Task: estimate the r2SCAN+U result for orthorhombic vanadium(III) oxide (V$_{2}$O$_{3}$) (Ibca, orthorhombic).
Answer: net magnetization 0.0 μ_B/atom

Q: What does r²SCAN give for La2Co3Ni7 (P6/mmm)?
A: The net magnetization is 0.6 μ_B/atom.

Q: What does r²SCAN give for LaCo2 (I41/amd)?
A: The net magnetization is 0.8 μ_B/atom.

Q: What does r²SCAN give for monoclinic Cu$_{2}$TaSrAs$_{3}$ (P2$_{1}$/c, monoclinic)?
A: The net magnetization is 0.0 μ_B/atom.

Task: estimate the r2SCAN+rVV10 result for triclinic CuAg$_{2}$SbO$_{4}$ (P$\bar{1}$, triclinic).
Answer: net magnetization 0.1 μ_B/atom

Task: estimate the r2SCAN+U result for trigonal Rh$_{4}$GaFeCu$_{4}$O$_{11}$ (P3m1, trigonal) (remark: the magnetic order is undecided).
Answer: net magnetization 0.0 μ_B/atom

Task: estimate the r²SCAN result for monoclinic NbFeCa$_{2}$O$_{6}$ (C2/c, monoclinic).
Answer: net magnetization 0.0 μ_B/atom

Task: estimate the r²SCAN result for tetragonal SrBa$_{4}$O$_{5}$ (I4/m, tetragonal).
Answer: net magnetization 0.0 μ_B/atom

Task: estimate the r²SCAN result for AgTiF6 (P-1).
Answer: net magnetization 0.0 μ_B/atom

Task: estimate the r²SCAN result for MgAl2O4 (I-42m).
Answer: net magnetization 0.0 μ_B/atom

Task: estimate the r2SCAN+U+rVV10 result for triclinic SnPdNi$_{2}$O$_{5}$ (P1, triclinic) (remark: the magnetic order is undecided).
Answer: net magnetization 0.2 μ_B/atom

Q: What does HSE give for Mn2TcO6 (P-31m)?
A: The net magnetization is 0.0 μ_B/atom.

Task: estimate the r²SCAN result for tetragonal Au$_{4}$V (I4/m, tetragonal).
Answer: net magnetization 0.0 μ_B/atom
Experiment gives it a saturation moment per atom of 0.2013 μB (pulsed-field magnetization).

Q: What does r2SCAN+rVV10 give for orthorhombic ScMgSbO$_{5}$ (Cmc2$_{1}$, orthorhombic)?
A: The net magnetization is 0.0 μ_B/atom.

Q: What does r2SCAN+rVV10 give for cubic PtMgTe (F$\bar{4}$3m, cubic)?
A: The net magnetization is 0.0 μ_B/atom.

Task: estimate the r²SCAN result for TiCo2Zn (I4/mmm).
Answer: net magnetization 0.0 μ_B/atom

Q: What does r2SCAN+U give for monoclinic Mn$_{8}$La$_{2}$Ca$_{5}$O$_{24}$ (Pm, monoclinic)?
A: The net magnetization is 0.0 μ_B/atom.

Q: What does r2SCAN+rVV10 give for trigonal MoGaSbSe$_{5}$ (P3, trigonal)?
A: The net magnetization is 0.0 μ_B/atom.

Q: What does HSE give for rhombohedral platinum(II) sulfide (PtS) (R$\bar{3}$c, rhombohedral)?
A: The net magnetization is 0.0 μ_B/atom.

Task: estimate the r2SCAN+U+rVV10 result for monoclinic W$_{2}$TiO$_{7}$ (P2$_{1}$, monoclinic).
Answer: net magnetization 0.0 μ_B/atom

Q: What does r²SCAN give for triclinic TiSi$_{2}$O$_{5}$ (P1, triclinic) (remark: the magnetic order is undecided)?
A: The net magnetization is 0.1 μ_B/atom.

Task: estimate the r2SCAN+rVV10 result for trigonal CBi$_{2}$ (P$\bar{3}$, trigonal).
Answer: net magnetization 0.0 μ_B/atom

Task: estimate the r²SCAN result for tetragonal Mo$_{3}$InN$_{5}$ (P4/mmm, tetragonal).
Answer: net magnetization 0.0 μ_B/atom

Q: What does HSEsol give for tetragonal CsGe (I4$_{1}$/acd, tetragonal)?
A: The net magnetization is 0.0 μ_B/atom.

Q: What does r2SCAN+rVV10 give for tetragonal PtScGe$_{2}$As$_{5}$ (P4/nmm, tetragonal)?
A: The net magnetization is 0.0 μ_B/atom.

Q: What does r2SCAN+rVV10 give for Ag3ZrNbS5 (Cc)?
A: The net magnetization is 0.0 μ_B/atom.

Q: What does r2SCAN+rVV10 give for GeSb2Se7 (P1)?
A: The net magnetization is 0.0 μ_B/atom.

Task: estimate the r²SCAN result for tetragonal Cr$_{6}$Ta$_{2}$Ti (I4$_{1}$/amd, tetragonal).
Answer: net magnetization 0.0 μ_B/atom

Q: What does r2SCAN+rVV10 give for TiCu3P2 (P-3m1)?
A: The net magnetization is 0.0 μ_B/atom.

Task: estimate the r²SCAN result for orthorhombic Cr$_{5}$B (Pmmm, orthorhombic).
Answer: net magnetization 0.1 μ_B/atom

Task: estimate the r²SCAN result for tetragonal Nb$_{2}$MgCaO$_{6}$ (P4$_{2}$/nmc, tetragonal).
Answer: net magnetization 0.0 μ_B/atom

Task: estimate the HSE result for λ-manganese dioxide.
Answer: net magnetization 0.0 μ_B/atom